r2SCAN run on α-Nb2C (Pnma) finished: density = 7.78 g/cm³, energy above competing phases = -65 meV/atom, cohesive energy = 7.42 eV/atom, states at Fermi level = 0.20 per eV per atom [experimental value: Nb2C (Fe2N type, P63/mmc): density 7800 kg/m³, or 7.8 g/cm³; Nb2C (hexagonal, P63/mmc): cohesive energy 8.1 eV per atom (atomization energy from thermochemical data at 298 K)]
r2SCAN run on CaNiAu5As3 (I4mm) finished: density = 11.14 g/cm³, energy above competing phases = 181 meV/atom, cohesive energy = 3.45 eV/atom, states at Fermi level = 0.40 per eV per atom
r2SCAN run on Fe4Nb4TaSi4 (I4/m), (101)-oriented surface finished: surface energy = 2.81 J/m²
r2SCAN run on Zn3Ti2Si (C2/c) finished: formation energy = -0.37 eV per atom
r2SCAN run on B2O3 (Pbcn) finished: bulk modulus = 164 GPa [experimental value: B2O3 (amorphous): bulk modulus 13 GPa (adiabatic)]
r2SCAN run on MgAl3O (P21/m) finished: net magnetic moment = 0.00 μB per atom
r2SCAN+rVV10 run on WAsO4 (P-1) finished: formation energy = -1.87 eV per atom
r2SCAN run on Hf2CuO5 (P-1) finished: largest atomic moment = 0.64 μB, magnetisation = 0.00 T, lead of parallel spins over the best other order = -59.3 meV per magnetic atom
r2SCAN+rVV10 run on Y2CaTe4 (P2/m) finished: shear modulus = 24 GPa, Young's modulus = 60 GPa
r2SCAN+rVV10 run on Cd4Hg2Tl2Te7 (Cm) finished: bulk modulus = 37 GPa
r2SCAN+rVV10 run on rhombohedral Bi2Te3 (R-3m), (0001)-oriented surface finished: ionization potential = 5.66 eV [experimental value: Bi2Te3 (R-3m): ionisation energy 5.3 eV (photoemission threshold)]
r2SCAN run on Cr5MnN3 (Cm) finished: bulk modulus = 136 GPa
r2SCAN+rVV10 run on Ge2WO7 (C222_1) finished: formation energy = -1.99 eV per atom
PBEsol+DMFT at 600 K with a fixed double counting, paramagnetic run on AlFeSi (P4mm) finished: paramagnet's gap by DMFT = 0.0 eV, mass enhancement by DMFT = 1.24, electronic heat capacity coefficient γ by DMFT, per formula unit = 3.5 mJ/(mol K²), largest instantaneous local moment along one axis by DMFT = 1.61 μB, paramagnet's largest lasting local moment along one axis by DMFT = 0.16 μB
r2SCAN run on MgSc3Si (P4/nmm) finished: density = 2.90 g/cm³, energy above competing phases = 83 meV/atom, cohesive energy = 4.06 eV/atom, states at Fermi level = 0.79 per eV per atom
r2SCAN run on RuSr2O5 (C2/c) finished: formation energy = -2.18 eV per atom
r2SCAN run on PdAu (I41/amd), (001) surface finished: surface energy = 1.48 J/m²
r2SCAN+rVV10 run on Bi2NiSiS6 (P-1) finished: volume = 21.2 Å³ per atom
r2SCAN run on InZr2SiN5 (Pbcn) finished: formation energy = -1.21 eV per atom
r2SCAN+U run on rhombohedral FeF3 (R-3c) finished: largest altermagnetic splitting = 0.14 eV, mean altermagnetic splitting = 0.014 eV, lead of the best altermagnetic order over the best other = 41.3 meV per magnetic atom
r2SCAN run on Fe2Ga3 (P-3m1) (remark: the magnetic order is undecided) finished: net magnetic moment = 0.00 μB per atom
r2SCANh run on HfTaN3 (R-3) finished: theoretical band gap = 2.77 eV
r2SCAN run on ThHf2Fe9 (P63/mmc) finished: shear modulus = 78 GPa, Young's modulus = 198 GPa
r2SCAN+rVV10 run on MgTe (I4_1md) finished: formation energy = -0.62 eV per atom [experimental value: MgTe (P63mc): formation enthalpy -208 kJ/mol (powder, tabulated experimental enthalpy)]
r2SCAN run on rock-salt ScN, NM calculation finished: theoretical band gap = 0.33 eV [experimental value: ScN (Fm-3m): band gap 0.9 eV]
r2SCAN+rVV10 run on Cu4AuPO4 (P-1) finished: largest atomic moment = 0.43 μB, magnetisation = 0.00 T, size of the spin polarisation at Fermi level = 0.00 %, lead of parallel spins over the best other order = -5 meV per magnetic atom
r2SCAN run on WTiN3 (C2/m) finished: net magnetic moment = 0.00 μB per atom
r2SCAN+rVV10 run on ordered CdTe0.25Se0.75 (R3m) finished: density = 5.66 g/cm³, energy above competing phases = 14 meV/atom, cohesive energy = 2.65 eV/atom
r2SCAN run on NbAgN2 (R-3m) finished: bulk modulus = 185 GPa
r2SCAN run on AlB2-type UB2 finished: density = 12.90 g/cm³, energy above competing phases = -128 meV/atom, cohesive energy = 6.55 eV/atom, states at Fermi level = 0.66 per eV per atom [experimental value: density 12710 kg/m³, cohesive energy 430.3 kcal/mol (derived from formation enthalpy at 298 K)]
r2SCAN+rVV10 run on MgSn2P2 (R-3m) finished: net magnetic moment = 0.00 μB per atom
r2SCAN run on Fe3ErN4 (Pnma) finished: density = 6.56 g/cm³, energy above competing phases = 88 meV/atom